DFT results

Calculations on MgAlCrS4 (Imma) with r²SCAN+rVV10 yield a modulus of rigidity (G) of 38 GPa and a Young's modulus of 100 GPa.
With r²SCAN+rVV10, we obtain for C6H8N4S (P21/c) a modulus of rigidity (G) of 5 GPa and a Young's modulus of 14 GPa.
Calculations on YInSe₂ (No. 166) with r²SCAN yield a modulus of rigidity (G) of 24 GPa and a Young's modulus of 60 GPa.
With r²SCAN+rVV10, we obtain for C₄O₈N₈Cl₄ (No. 14) a modulus of rigidity (G) of 9 GPa and a Young's modulus of 22 GPa.
With r²SCAN, we obtain for Sc₃IrO₆ (No. 148) a modulus of rigidity (G) of 64 GPa and a Young's modulus of 174 GPa.
Calculations on MnIn₁₅Se₁₆S₈ (No. 1) with r²SCAN+rVV10 yield a modulus of rigidity (G) of 9 GPa and a Young's modulus of 22 GPa.
Calculations on Hf2N2S (P-3m1) with r²SCAN+rVV10 yield a modulus of rigidity (G) of 91 GPa and a Young's modulus of 233 GPa.
With r²SCAN, we obtain for NiPdO₂ (No. 166) a modulus of rigidity (G) of 67 GPa and a Young's modulus of 181 GPa.
In experiments on CaMgSi2O6 (C2/c), the shear modulus is 72.7 GPa (Brillouin scattering) and the Young's modulus is 160.3 GPa (diopside, isotropic mean value for mineral). With r²SCAN, we obtain for diopside (calcium magnesium metasilicate) a modulus of rigidity (G) of 74 GPa and a Young's modulus of 182 GPa.
Calculations on W₂Tc₃Al (No. 123) with r²SCAN yield a modulus of rigidity (G) of 145 GPa and a Young's modulus of 369 GPa.
Calculations on Sc10Ge3Te3 (P-62m) with r²SCAN yield a modulus of rigidity (G) of 50 GPa and a Young's modulus of 125 GPa.
With r²SCAN, we obtain for SrSc4O6 (Cmcm) a modulus of rigidity (G) of 86 GPa and a Young's modulus of 219 GPa.